| Crystal | Symmetry | System | Method | Remark | Result | measured |
|---|---|---|---|---|---|---|
| ZrCd3 | Pm-3m, no. 221 | - | PET-MAD-S 1.6 (machine-learned potential) | - | G_VRH 21.41 GPa; Hill-averaged Young's modulus 58.39 GPa; C11 78.90 GPa; C12 67.86 GPa; C44 48.05 GPa; VRH Poisson's ratio 0.364 | - |
| Ti2GeO6 | C222, no. 21 | ε_[100] = +2.4%, uniaxial | rigid-ion Morse (force field) | - | cell volume per atom 19 Å3/atom | - |
| Zn2Sn2P3As | C2, no. 5 | +2% (010) biaxial strain | PBE | - | theoretical smallest valence-to-conduction band gap at the same k-point 0.249 eV | - |
| Ba2TiO4 | I4/mmm, no. 139 | - | MACE-MPA-0 (machine-learned potential) | - | compression modulus 107 GPa | - |
| NaO | P-62m, no. 189 | - | PBE | - | cell volume per atom 13 Å3/atom | volume = 12.48 Å³/atom (diffraction) |
| ordered W0.75Mo0.25S2 | Pmm2, no. 25 | - | PBE+D3(BJ) | - | theoretical smallest valence-to-conduction band gap at the same k-point 1.423 eV | W0.75Mo0.25S2 (alloy, P63/mmc): optical gap = 1.9 eV (1 layer, reflectance contrast at room temperature) |
| ScGaAlN3 | I4mm, no. 107 | ε_[110] = +1.5%, uniaxial | PBE | doubtful | electron effective mass 0.29 m_e | - |
| SrLa | R-3m, no. 166 | - | MS2 | doubtful: it includes the strain energy of another functional's geometry | E − E(Cmmm) -10.04 meV/atom | - |
| TiMo7 | C2/m, no. 12 | ε_[001] = -3%, uniaxial | LDA | - | cell volume per atom 15 Å3/atom | - |
| Ti4VCrC4 | C2/m | -2.4% biaxial strain in the (001) plane | GFN1-xTB (tight binding) | - | cell volume per atom 10 Å3/atom | - |
| Pb2CGe | P3m1, no. 156 | - | r2SCAN | - | density of states within about 0.2 eV of the Fermi energy 0.280 states/eV per atom | - |
| rock-salt NbC | Fm-3m, no. 225 | - | SevenNet-0 (machine-learned potential) | - | compression modulus 295 GPa | bulk modulus = 320 GPa (298 K, isothermal) |
| rhombohedral BaTiO3 | - | ε_biax = +1.6% in the (0001) plane, all other strains zero | LDA | - | E_strained − E_unstrained 7.501 meV/atom; mean biaxial stress (tension positive) 5.893 GPa | - |
| Nb | Fm-3m, no. 225 | - | TPSS | - | cell volume per atom 18 Å3/atom | Nb (Im-3m): volume = 18.07 Å³/atom (diffraction) |
| CoNiGeSi | Pmm2, no. 25 | ε_[001] = +1.6%, uniaxial | PET-OMat-S (machine-learned potential) | doubtful: it relaxed to a cell whose proportions differ from the given one's by over 8% | E_strained − E_unstrained 2.172 meV/atom; uniaxial stress (+ tensile, − compressive) 3.674 GPa | - |
| ordered Mg0.5Zn0.5O | P4/mmm, no. 123 | uniaxial [100] strain of +2%, laterally clamped | PET-OMAD-S (machine-learned potential) | - | E_strained − E_unstrained 3.632 meV/atom; uniaxial stress (+ tensile, − compressive) 5.765 GPa | - |